First-principles data

PBE run on ordered In0.5Al0.5Te (space group R-3m) finished: wavenumber of the lowest-lying optical phonon at the Brillouin zone centre (negative if imaginary) = 49.36 cm⁻¹
MACE-MPA-0 (machine-learned potential) run on ordered Mg0.2Cd0.8O (space group R3m) finished: bulk modulus K = 92 GPa
PBE run on H2TaNbO6 (space group R-3) finished: average volume per atom = 9.1 Å^3/atom
PBE run on ordered Ge0.75Si0.25 (space group P6_3mc) finished: average volume per atom = 22.8 Å^3/atom
r²SCAN run on ordered Si0.5Ge0.25Sn0.25 (space group P3m1) finished: average volume per atom = 24.2 Å^3/atom
PET-OMat-S (machine-learned potential) run on In2GaSb3 (space group P3m1) finished: bulk modulus K = 37 GPa
r²SCAN run on ordered Ge1.5Si0.5C (space group P6_3/mmc) finished: calculated Eg = 0.00 eV
PBE+D3(BJ) run on HfZrSe3O3 (space group Pm) finished: average first-shell bond length around the O site = 2.018 Å
PET-OMAD-S (machine-learned potential) run on AlBNP (space group R3m) finished: wavenumber of the lowest-lying optical phonon at the Brillouin zone centre (negative if imaginary) = 186.8 cm⁻¹
LDA run on alpha′-CoFe, uniaxially strained by +0.8% along [001] finished: average volume per atom = 10.6 Å^3/atom; vs expt.: unstrained CoFe (Pm-3m): volume 11.66 Å³/atom (diffraction)
SevenNet-0+D3(BJ) (machine-learned potential) run on PrBiTe2Cl2 (space group P4mm) finished: formation enthalpy = -1.36 eV atom⁻¹
revTPSS run on Pt4Ni4Ge3Sn5 (space group Pm) (remark: doubtful: it includes the strain energy of another functional's geometry) finished: formation enthalpy = -0.44 eV atom⁻¹
HSE06 run on RuAsP (space group Pmn2_1) finished: calculated Eg = 1.12 eV; vs expt.: RuAsP (phase not stated): optical gap 0.8 eV (298 K, approximate, sintered powder, diffuse reflectance)
CHGNet 0.3.0 (machine-learned potential) run on L10 AuCu (space group P4/mmm) finished: elastic stiffness c44 = 22.91 GPa, ν (Hill average) = 0.443, polycrystalline longitudinal elastic wave velocity vl = 3.297 km s⁻¹, shear sound speed (polycrystalline) = 1.057 km s⁻¹, Debye characteristic temperature from elastic data = 145.3 K
PBEsol run on In2GaAlS6 (space group R3), R3 order with 88% unlike pairs finished: hole conductivity effective mass (directional harmonic mean) = 0.639 m_0, energy relative to the R3 ordering with 25% unlike pairs = 17.48 meV per atom
PBEsol run on PbCdTe2 (space group Cm) finished: hole conductivity effective mass (directional harmonic mean) = 0.542 m_0
revPBE run on PdNi2 (space group P-3m1) finished: average volume per atom = 12.9 Å^3/atom
PBE run on CsGaRe2O6 (space group P4/mmm) (remark: doubtful: it includes the strain energy of another functional's geometry) finished: formation enthalpy = -1.24 eV atom⁻¹
LDA run on gallium sesquitelluride (Ga2Te3) (space group Cc) finished: hole conductivity effective mass (directional harmonic mean) = 0.172 m_0; vs expt.: Ga2Te3 (α, cubic, F-43m): hole mass 0.23 m_e
PBE+D3(BJ) run on NbW2MoS8 (space group Pmm2), biaxially strained by +1% in the (010) plane finished: average volume per atom = 17.9 Å^3/atom
PBE run on Sr2TiRuO6 (space group P4/mmm) finished: electronic DOS in a window of about ±0.2 eV centered on the Fermi energy = 0.334 states/eV per atom
PBE0@PBE run on Ga3Al3NP5 (space group Cm) finished: calculated direct gap Eg,dir = 1.406 eV
GW (G₀W₀@PBE) run on ordered Al1.5Ga0.5O3 (space group R3) finished: calculated direct gap Eg,dir = 7.420 eV; vs expt.: Al1.5Ga0.5O3 (alloy, R-3c): band gap 7.88 eV (film, XPS energy-loss onset)
PBE run on NiAs-type IrSn, uniaxial strain ∥ [1-100]: +4.5%, transverse dimensions constant finished: average nearest-neighbour interatomic distance = 2.766 Å, shortest bond length from Sn to its first coordination sphere = 2.766 Å, d_max from Sn to its first coordination shell = 2.781 Å
PBEsol run on Au3Ag2 (space group P4/mmm) finished: electronic DOS in a window of about ±0.2 eV centered on the Fermi energy = 0.270 states/eV per atom
PBE+D3(BJ) run on W3S5Se (space group Cm) (remark: without LO-TO splitting) finished: highest Γ-point phonon frequency = 423 cm⁻¹
r²SCAN run on AuIn2Bi2 (space group I4mm) (remark: doubtful: it includes the strain energy of another functional's geometry) finished: formation enthalpy = 0.07 eV atom⁻¹
r²SCAN run on K3ClI2 (space group P-3m1), +2.4% equibiaxial strain in (11-20), other strain components zero finished: strain energy = 4.281 meV per atom, mean in-plane stress σ∥ (positive = tensile) = 0.679 GPa
PET-OMat-S (machine-learned potential) run on A15 Mo3Si (space group Pm-3n) finished: average volume per atom = 14.7 Å^3/atom; vs expt.: volume 14.58 Å³/atom (diffraction)
PBE run on CsAu3O2 (space group P-3m1) (remark: doubtful) finished: average electron effective mass = 1.42 m_0
r²SCAN run on cubic tungstia finished: average nearest-neighbour interatomic distance = 1.904 Å, a = 3.808 Å, average W-site bond length (6 nearest neighbors) = 1.904 Å; vs expt.: a = 3.772 Å (powder)
MACE-MPA-0 (machine-learned potential) run on HfZrTi2N4 (space group Pmmm), biaxially strained by +1.6% in the (010) plane finished: wavenumber of the lowest-lying optical phonon at the Brillouin zone centre (negative if imaginary) = 47.64 cm⁻¹